At the r2SCAN+D4 level, monoclinic SbTeSe (C2/m, monoclinic) shows a G of 13 GPa and an E-modulus of 32 GPa. At the r2SCAN level, a $\mathrm{P_{i}}$ center in tetragonal Hf$_3$Sn (I4/mmm, tetragonal) shows a P–host binding energy for a single guest atom of 0.00 eV, a volume occupied by a single inserted P atom of 22.7 Å³ and a change in total cell magnetisation on addition of one phosphorus atom of 0.00 Bohr magnetons. According to r2SCAN, rhombohedral Sn$_4$As$_3$ (10$\bar{1}$7) (R$\bar{3}$m, rhombohedral) has a work function Φ of 4.21 eV. At the r2SCAN level, tetragonal Ta$_7$Mo$_5$ (110) (P4/mmm, tetragonal) shows a work function Φ of 4.70 eV. At the HSE06 with spin-orbit coupling level, monoclinic Th$_3$BSe$_2$ (C2/m, monoclinic) shows a computed E$_{gap}$ of 0.00 eV. At the r2SCAN level, orthorhombic Na$_2$Pt$_3$Ga$_5$ (Ibam, orthorhombic) shows a ρ of 8.96 g cm⁻³, a decomposition energy (negative if stable) of 17 meV/atom, a cohesive energy per atom of 3.90 eV/atom and a density of states at the Fermi level of 0.32 per eV per atom. According to r2SCAN+rVV10, rhombohedral SrCu$_2$Ga (11$\bar{2}$6) (R$\bar{3}$m, rhombohedral) has a work function Φ of 3.33 eV. According to r2SCAN, trigonal MnCoGa (P$\bar{3}$m1, trigonal) has a formation energy from the elements of -0.23 eV/atom. According to r2SCAN, monoclinic HfZr$_5$N$_3$ (102) (C2/m, monoclinic) has a work function Φ of 3.16 eV. According to r2SCAN, hexagonal TaRu$_3$ (20$\bar{2}$1) (P6$_3$/mmc, hexagonal) has a work function Φ of 4.73 eV. Experimentally, MgIn (P4/mmm) has a volume of 23.03 Å³/atom (diffraction). According to r2SCAN, monoclinic MgIn (Pm, monoclinic) (treated as non-magnetic) has a volume per atom of 22.8 Å^3/atom. According to r2SCAN, antiperovskite Mn$_3$NiN has a formation energy from the elements of -0.36 eV/atom. At the r2SCAN level, a $\mathrm{B_{i}}$ center in orthorhombic Ca$_2$ScO$_3$ (Immm, orthorhombic) (remark: with the framework broken) shows a B–host binding energy for a single guest atom of -2.34 eV. At the r2SCAN+rVV10 level, orthorhombic MgCuAl$_3$ (Pnma, orthorhombic) shows an elongation of the Wulff shape of 1.07, an equilibrium morphology flatness of 1.09, a largest {hkl} Wulff area fraction of 28 %, a mean surface energy of the equilibrium morphology of 1.164 J/m2, a formation energy ΔE$_f$ for a 5 nm crystallite of 0.049 eV/atom and a Wulff crystal sphericity of 0.96. According to r2SCAN+rVV10, tetragonal Hf$_4$Ni$_{15}$Al (P4/mmm, tetragonal) has a ρ of 11.10 g cm⁻³, a decomposition energy (negative if stable) of 14 meV/atom, a cohesive energy per atom of 5.68 eV/atom and a density of states at the Fermi level of 0.23 per eV per atom. According to r2SCAN+rVV10, cubic Lu$_2$IrIn (Fm$\bar{3}$m, cubic) has a ρ of 13.02 g cm⁻³, a decomposition energy (negative if stable) of 129 meV/atom, a cohesive energy per atom of 5.54 eV/atom and a density of states at the Fermi level of 0.45 per eV per atom. According to r2SCAN, monoclinic Tm$_2$Si$_9$B$_{36}$C (Cm, monoclinic) has a G of 149 GPa and an E-modulus of 348 GPa. According to r2SCAN+U, orthorhombic Al$_2$Mo$_3$O$_{12}$ (Pbcn, orthorhombic) has a computed min. direct gap of 4.31 eV and a computed band gap with SOC of 4.25 eV. At the r2SCAN+U+rVV10 level, triclinic BiNiO$_3$ shows a formation energy from the elements of -1.20 eV/atom. According to HSE06, orthorhombic CaGd$_2$O$_4$ (Pnma, orthorhombic) has a computed min. direct gap of 5.00 eV. According to HSEsol, monoclinic YSc$_7$In$_8$Se$_{16}$ (C2/m, monoclinic) has a ρ of 5.37 g cm⁻³ and a decomposition energy (negative if stable) of 50 meV/atom. At the r2SCAN level, monoclinic Fe$_6$Ge$_5$ (20$\bar{1}$) (C2/m, monoclinic) shows a work function Φ of 4.34 eV. At the the study of doping limits (r2SCAN+rVV10, against HSE06's band edges) level, monoclinic Zn$_2$Sn$_2$SbAs$_3$ (C2, monoclinic) shows an E$_{CBM}$ − E$_{pin}$ for n-type doping of -0.168 eV and a p-type pinning energy relative to the VBM of -0.35 eV. According to r2SCAN, a neutral Zn vacancy in Ag2ZnIn2S5 (Cm) (Zn-rich) has a formation energy of 2.77 eV. At the HSE06 level, orthorhombic Mg$_2$GaSbN$_4$ (Pmn2$_1$, orthorhombic) shows a net magnetization of 0.00 μ_B/atom. According to r2SCAN, monoclinic Ta$_5$Ni (C2/m, monoclinic) has a G of 64 GPa and an E-modulus of 175 GPa. According to r2SCAN+U, tetragonal Ba$_3$VO$_5$ (P4/ncc, tetragonal) has a ρ of 5.69 g cm⁻³ and a decomposition energy (negative if stable) of -11 meV/atom. According to r2SCAN+rVV10, double perovskite LiBa$_2$ReO$_6$ (Fm$\bar{3}$m, cubic) has a bulk modulus K of 100 GPa. At the the RPA on the rivals' mixture (on r2SCAN's orbitals) level, monoclinic HfZr$_4$N$_6$ (C2/m, monoclinic) shows an energy above the mixture of competing phases (RPA) of 36 meV/atom. At the r2SCAN level, ErPdSi (Pmmn) shows a formation energy from the elements of -1.07 eV/atom. At the r2SCAN level, LiSbO3 (R-3) shows a net magnetization of 0.00 μ_B/atom. According to r2SCAN, tetragonal Nb$_3$B$_2$ (201) (P4/mbm, tetragonal) (remark: on (201), O next to Nb, H to B and Nb) has an energy of dissociatively adsorbed H$_2$O with adjacent fragments, using the r²SCAN functional of -2.70 eV.